| compound | space group | system | functional | calculated smallest direct gap [eV] | experiment |
|---|---|---|---|---|---|
| Se | #152 | - | PBE | 0.507 | smallest direct gap 1.95 eV (at an unstated temperature) |
| InGa2B2P5 | I-4m2 | - | rev-vdW-DF2 | 0.455 | - |
| ordered ScIn₀.₅Ga₀.₅O₃ | #164 | -0.75% axial strain in the [0001] direction | r²SCANh | 3.329 | - |
| BaGaGeH | #156 | - | r2SCAN | 0.503 | - |
| h-BN | P63/mmc | -0.5% biaxial strain in the (0001) plane | LDA (VWN) | 3.449 | BN (hexagonal (h-BN), P63/mmc): smallest direct gap 6.4 eV (film, 300 K, photocurrent spectroscopy) |
| BiSbS₃ | - | two-dimensional structure, +1.5% in-plane biaxial strain | HSE06@PBE | 1.743 | - |
| BaSrHfZrO6 | Pmmm | on the lattice of BaCaHfZrO6 | HSE06@PBE | 5.358 | - |
| Al4AsSb3 | Cm | +1.5% biaxial strain in the (010) plane | PBEsol | 0.613 | - |
| HfSi2N4 | Cc | at 4 GPa | GFN1-xTB (tight binding) | 1.453 | - |
| ordered Hf₀.₅Zr₀.₅Si₀.₅Ge₀.₅O₄ | #119 | +3% axial strain in the [110] direction | LAK | 5.502 | - |
| anatase-type ZrO₂ | - | +1% axial strain in the [001] direction | GW (G₀W₀@PBE) | 5.929 | unstrained ZrO2 (monoclinic, P21/c): smallest direct gap 5.3 eV (electron energy loss spectroscopy) |
| GeSb₂STe₃ | - | two-dimensional structure, uniaxial strain εxx = +0.8%, x ∥ shortest lattice vector | HSE06 | 0.709 | - |
| quartz (SiO₂) | #154 | - | vdW-DF | 6.015 | SiO2 (P42/mnm): optical gap 8.75 eV (single crystal, 290 K, optical absorption threshold) |
| tantalum molybdenum oxide Ta₂Mo₂O₁₁ | #166 | at 2 GPa | optB86b-vdW | 2.676 | - |
| scandium aluminum nitride Sc₂AlN₃ | #139 | -1.2% equibiaxial strain in (110) | rev-vdW-DF2 | 0.364 | - |
| ordered Mg₀.₅Zn₀.₅O | #115 | at 12 GPa | PBEsol | 2.137 | Mg0.5Zn0.5O (alloy, P63mc): band gap 4.5 eV (film) |